Task: estimate the PBEsol result for In7P6As (space group R3m) (+1.6% biaxial strain in the (0001) plane).
Answer: volume 26 Å³/atom

Q: What does WC give for SnPbS2 (space group R-3m)?
A: The volume is 25 Å³/atom.

Q: What does PBE give for LaZn2Pt3 (space group Cmmm)?
A: The volume is 19 Å³/atom.

Q: What does PBE give for CrVNd2O6 (space group P4/mmm)?
A: The volume is 12 Å³/atom.

When SiC (R3m) is measured, the volume is 10.33 Å³/atom (diffraction).
Q: What does PET-OMAD-S (machine-learned potential) give for carborundum (SiC) (space group P3m1)?
A: The volume is 10 Å³/atom.

Q: What does PBE+D3(BJ) give for hafnium(IV) selenide (HfSe2) (space group P63/mmc)?
A: The volume is 24 Å³/atom.

Q: What does PET-OMat-S (machine-learned potential) give for In2GaTe2Se (space group Immm)?
A: The volume is 28 Å³/atom.

Q: What does MACE-MPA-0 (machine-learned potential) give for NiZrGe2Si2 (space group C2)?
A: The volume is 16 Å³/atom.

Task: estimate the PBEsol result for SnNiAg2 (space group P4/nmm).
Answer: volume 16 Å³/atom

Task: estimate the PET-OMAD-S (machine-learned potential) result for PbSnS4 (space group I-4).
Answer: volume 28 Å³/atom

Q: What does PET-MAD-S 1.6 (machine-learned potential) give for GeSi2O6 (space group C222) (-1% biaxial strain in the (001) plane)?
A: The volume is 14 Å³/atom.

Q: What does PBEsol give for Cs2Pb2Cl3Br3 (space group P-4m2)?
A: The volume is 38 Å³/atom.

Q: What does PBEsol give for ordered In0.5Ga0.5N (space group P3m1) (-1% uniaxial strain along [0001])?
A: The volume is 13 Å³/atom.

Measurements on SnSe (Fm-3m) find a volume of 27.27 Å³/atom (diffraction).
Q: What does LDA give for tin(II) selenide (SnSe) (space group P42/mmc)?
A: The volume is 28 Å³/atom.

Task: estimate the PBEsol result for ordered Ge0.75Si0.25 (space group Cm) (+3% biaxial strain in the (001) plane).
Answer: volume 23 Å³/atom

In the lab, Te (P3121) shows a volume of 33.94 Å³/atom (diffraction).
Task: estimate the PBEsol result for tellurium (Te) (space group C2/m).
Answer: volume 31 Å³/atom